Computed values

Within r²SCAN, Y₄CoPt₃ [Pmm2] (remark: metallic, and in good metals electrons carry most of the heat) is found to have a B/G ratio of 3.41, a longitudinal sound velocity of 3.73 km/s, a transverse elastic wave velocity v_t of 1.71 km/s, an average sound velocity of 1.93 km/s, a Debye temperature of 205 K and a theoretical minimum κ_L of 0.51 W m-1 K-1.
Within r2SCAN+rVV10, rock-salt EuTe [Fm-3m] is found to have a B/G ratio of 1.42, a longitudinal sound velocity of 3.30 km/s, a transverse elastic wave velocity v_t of 1.99 km/s, an average sound velocity of 2.20 km/s, a Debye temperature of 201 K and a theoretical minimum κ_L of 0.38 W m-1 K-1. Experiment gives EuTe (Fm-3m) a Debye temperature of 189 K (single crystal, from elastic constants, from ultrasonic elastic constants at 77.6 K).
Mg₃Rh₄Ga [R-3m] was studied in r²SCAN (remark: metallic, and in good metals electrons carry most of the heat), where its B/G ratio equals 1.95, its longitudinal sound velocity equals 5.57 km/s, its transverse elastic wave velocity v_t equals 3.07 km/s, its average sound velocity equals 3.42 km/s, its Debye temperature equals 420 K and its theoretical minimum κ_L equals 1.1 W m-1 K-1.
Ba₄Bi₃MnO₁₂ [Im-3m] was studied in r²SCAN (remark: metallic, and in good metals electrons carry most of the heat), where its B/G ratio equals 1.72, its longitudinal sound velocity equals 5.49 km/s, its transverse elastic wave velocity v_t equals 3.14 km/s, its average sound velocity equals 3.49 km/s, its Debye temperature equals 418 K and its theoretical minimum κ_L equals 1.1 W m-1 K-1.